Calculated properties

At the r2SCAN level, Lu3Ru3GeAs2 (P3m1) shows a formation energy from the elements of -0.51 eV per atom. According to r2SCAN, half-Heusler AlLiSi has a formation energy from the elements of -0.10 eV per atom. According to r2SCAN, cubic IrRhSc2 (Fm-3m, no. 225) has a bulk resistivity at room temperature of 4.5 micro-ohm cm. At the r2SCAN level, monoclinic TiNdO2N (P21/c, no. 14) (spin-paired calculation) shows a formation energy from the elements of -2.88 eV per atom. According to r²SCAN, quasi-harmonic to first order, L21 MnCo2Si has an αV/3 at 300 K (r2SCAN) of 8.2 ppm/°C, a linear thermal expansivity α averaged from 300 K to 1000 K using the r2SCAN meta-GGA of 9.2 ppm/°C, a r2SCAN-calculated mean Grüneisen constant at 300 K of 1.71 and an αV BT (300 K, r²SCAN) of 5.70 MPa/K. At the HSE06+D3 level, monoclinic PdIBr (P21/c, no. 14) shows a V/N of 28.2 Å3/atom. According to PBEsol, orthorhombic Rh2Ca3Ge3 (Cmcm, no. 63) has a minimum plasma frequency over all directions of 1.90 eV, an intraband plasma frequency maximised over crystal directions of 3.90 eV, an rms Fermi velocity of 3.55 10⁵ m/s, a product of bulk resistivity and electron mean free path of 24.3 10⁻¹⁶ Ω m², a product of bulk resistivity and mean free path along the most favourable axis of 12.1 10⁻¹⁶ Ω m² and a resistivity–mean free path product along the least favorable axis of 50.8 10⁻¹⁶ Ω m². At the phonons alone in r²SCAN, at 300 K level, trigonal In2Mg (P-3m1, no. 164) shows an electronic mean free path ℓ at T = 300 K calculated with r²SCAN of 8.8 nm. At the r2SCAN level, cubic Ru3HfB (Pm-3m, no. 221) shows a 1/α at 30.4 nm (TDDFT) of 9.7 nm, a 1/α at 58.4 nm (TDDFT) of 5.5 nm, a TDDFT reflectance at 30.4 nm of 2.78 % and a TDDFT reflectance at 58.4 nm of 31.3 %. At the r2SCAN level, AlSnF5 (Immm) shows an ε∞ of 2.50, a lowest zone-center optical phonon frequency of -32 cm^-1 and a top of the phonon spectrum at Γ with the LO–TO correction applied of 757 cm^-1. According to HSE06, rhombohedral ReTa3Cs2O12 (R3m, no. 160) has a formation energy from the elements of -2.52 eV per atom. According to HSE06, tetragonal Nb2LaCsO7 (P4/mmm, no. 123) has a net magnetic moment μ of 0.00 Bohr magnetons per atom. According to r2SCAN, rhombohedral Ti4CNH2 (R-3m, no. 166) has a V/N of 9.7 Å3/atom. According to a fit to the RPA's screening (on r²SCAN's bands), hexagonal ZnCsSb (P63/mmc, no. 194) has a reciprocal screening length of 1.09 Å⁻¹. At the HSE06 level, BaGa2Se4 (Cccm) shows a calculated Eg of 2.81 eV. According to PBEsol, harmonic, cubic AlRbCs2F6 (Fm-3m, no. 225) has a minimum PBEsol ω_opt at Γ (< 0 if imaginary) of 46 cm^-1, a PBEsol wavenumber of the highest mode at q = 0 with no LO-TO correction of 546 cm^-1, a lowest cell-doubling zone-boundary phonon frequency from PBEsol (imaginary frequencies given as negative) of 46 cm^-1, a PBEsol frequency of the most unstable phonon mode (negative, or 0 if no mode is unstable) of 0 cm^-1, an ω_max (PBEsol phonons) of 605 cm^-1 and a ⟨ωph⟩ from PBEsol of 220 cm^-1. According to r2SCAN, KN3 (C2/m) has a static dielectric constant of 4.2. Experimentally, KN3 (I4/mcm) has a static permittivity of 6.9. At the r²SCAN+rVV10 level, tetragonal MgTl2Se2 (P-4m2, no. 115) shows a largest principal effective mass of holes of 0.85 mₑ, an energy separation between the highest and second-highest valence bands at the VBM k-point of 0.70 eV, a minimum energy separation to the next conduction band for states near the CBM of 0.86 eV, a smallest energy separation to the next band among states near the valence band maximum of 0.53 eV, a splitting between the spin-up and spin-down conduction band minima of 0.00 eV and an absolute VBM offset between spin channels of 0.00 eV. According to r²SCAN+rVV10, monoclinic Tl2Te3 (C2/c, no. 15) has a formation energy from the elements of -0.22 eV per atom. When it is measured, the formation enthalpy is -90.2 kJ/mol (at 298 K, by electromotive force measurements). At the HSE06 level, monoclinic HfCsIO6 (P2/c, no. 13) shows a calculated Eg^dir of 2.75 eV. According to HSE06, orthorhombic BiBaO2Cl (Cmcm, no. 63) has a calculated Eg^dir of 4.36 eV. As measured, it has a band gap of 3.71 eV (powder, UV-vis diffuse reflectance). At the an independent-particle absorption spectrum (r²SCAN+rVV10, shifted to HSE06's gap) level, tetragonal SiSe2 (I-42d, no. 122) (gap: HSE06, wavelength: 589, thickness: 500) shows a calculated optical absorption edge minus bandgap of 0.36 eV, a variation of the optical absorption onset with polarisation of 0.23 eV, an α at λ = 589 nm of 0.00 per μm, a maximum theoretical power conversion efficiency (PCE) of a solar absorber layer 500 nm thick of 0.9 %, an index of refraction at 589 nm of 2.64 and a 589 nm birefringence of 0.086. According to r²SCAN with independent particles and G0W0's gap, Be(OH)F (Pmn21) (gap: G0W0, wavelength: 157, thickness: 500) has an independent-particle electronic dielectric constant of 2.04. At the r²SCAN with independent particles and HSE06's gap, where absorption reaches 1 per μm level, monoclinic AgTiO5As (P21/c, no. 14) (remark: by direct transitions alone, 0.22 eV above the indirect gap) shows a threshold energy hν for an absorption coefficient of 1 per micron of 3.72 eV. According to r²SCAN+rVV10 with independent particles and r²SCAN+rVV10's gap, BiSBr (C2/m) has an independent-particle electronic dielectric constant of 8.17 and a variation of the optical absorption onset with polarisation of 0.35 eV. According to r2SCAN, cubic BiPtLi (F-43m, no. 216) has a solar-weighted absorptance of a planar surface of 32 %, a −ε1/ε2 at 633 nm of 1.84, a reflectivity R(λ = 633 nm) of 77 %, a visible light transmittance of a film 10 nm thick of 56 % and a polarization contrast in reflectance at 633 nm of 0 points. According to HSE06, orthorhombic RbBr2Cl (Pmc21, no. 26) has a calculated Eg of 3.14 eV. According to Boltzmann equation in PET-MAD (on a structure that the potential relaxed and DFT didn't), rhombohedral GaScF6 (R-3, no. 148) (temperature: 300) has an average phonon thermal conductivity at 300 K from Boltzmann transport with an ML potential of 5.10 W/(m·K), a κL along the highest-κL direction (BTE, MLIP, 300 K) of 6.20 W/(m·K), a smallest principal value of the MLIP-based BTE lattice thermal conductivity tensor at 300 K of 4.60 W/(m·K), a max/min LTC anisotropy at 300 K (MLIP-BTE) of 1.34, a directionally averaged lattice thermal conductivity κL of the isotopically pure crystal at 300 K from the phonon BTE with an ML potential of 5.10 W/(m·K) and a MLIP-BTE average phonon linewidth normalized by frequency at 300 K of 2.9 %. According to HSE06, MgAl2As2S4 (P-3m1) has a calculated Eg^dir of 2.31 eV. According to r2SCAN, triclinic TaAgO3 (P-1, no. 2) has a formation energy from the elements of -2.19 eV per atom. At the r²SCAN+rVV10 level, rhombohedral Cs2B12Br12 (R-3, no. 148) shows a density of 3.48 g/cc, a ΔE vs. competing phases of -139 meV atom⁻¹ and an atomization energy per atom of 4.42 eV per atom. According to at 0 K, the Pockels tensor, tetragonal IrBaRbH6 (P4/nmm, no. 129) has a largest linear electro-optic coefficient at constant strain of 0.00 pm/V, a clamped n³r/ε in the optimal direction (ε parallel to the applied field) of 0.00 pm/V and a max. n³r^S of 0.00 pm/V.